Computed values

| crystal | symmetry | system | functional | remark | result | expt. |
|---|---|---|---|---|---|---|
| tetragonal CdZn3Se4 | P-4m2 | - | r²SCAN50 | - | theoretical widest gap near the Fermi level 4.626 eV; theoretical gap between filled and empty levels 4.626 eV | CdZn3Se4 (alloy, F-43m): band gap = 2.46 eV (film, 15 K, photoluminescence) |
| orthorhombic CsC2N2I3 | Pmmn | Si-for-N substitution, site fraction 1/8 | DD-RSH-CAM | doubtful | theoretical widest gap near the Fermi level 2.531 eV | - |
| hexagonal zinc sulfide | - | - | DD-r²SCANH | - | theoretical widest gap near the Fermi level 4.035 eV; theoretical gap between filled and empty levels 4.035 eV | band gap = 3.91 eV (2H, 2 K, gap at Gamma) |
| GeSi5C5Sn | P2 | - | HSE06 | - | theoretical widest gap near the Fermi level 0.769 eV; theoretical gap between filled and empty levels 0.769 eV | - |
| monoclinic GaAl5As3Sb3 | Pm | neutral Al-on-Sb antisite defect (site 2 of 3), 48-atom simulation cell | evGW@r²SCAN | doubtful | theoretical widest gap near the Fermi level 0.680 eV; theoretical gap between filled and empty levels 0.680 eV | - |
| cubic K2NaIrH6 | Fm-3m | - | DD-PBE0 | - | theoretical widest gap near the Fermi level 5.178 eV; theoretical gap between filled and empty levels 5.178 eV | - |
| H4Pb2CuO4Cl2 | P4mm | Br substituting for Cl (1-fold site), 1 in 4 | MN15 | - | theoretical widest gap near the Fermi level 4.481 eV; theoretical gap between filled and empty levels 4.481 eV; net spin moment of the cell 2 μB; largest spin moment on one atom 0.715 μB | - |
| Cd4SSe3 | Amm2 | - | r²SCANh | - | theoretical widest gap near the Fermi level 1.621 eV; theoretical gap between filled and empty levels 1.621 eV | - |
| monoclinic Pb3Sn2Se4Te | Cm | - | LAK | - | theoretical widest gap near the Fermi level 0.711 eV; theoretical gap between filled and empty levels 0.711 eV | - |
| LiNi2IO6 | R3 | neutral O vacancy (4-fold site), 40-atom cell | HSE06 | - | theoretical widest gap near the Fermi level 1.282 eV; theoretical gap between filled and empty levels 1.282 eV; net spin moment of the cell 0.000 μB; largest spin moment on one atom 1.697 μB | - |
| monoclinic InGa6P3As4 | Cm | Al-for-Ga substitution (site 1 of 6), site fraction 1/18 | r2SCAN | - | theoretical widest gap near the Fermi level 1.081 eV; theoretical gap between filled and empty levels 1.081 eV | - |
| tetragonal Hg4ZnSeTe4 | I-4 | - | PBE0-1/3 | - | theoretical widest gap near the Fermi level 0.680 eV; theoretical gap between filled and empty levels 0.680 eV | - |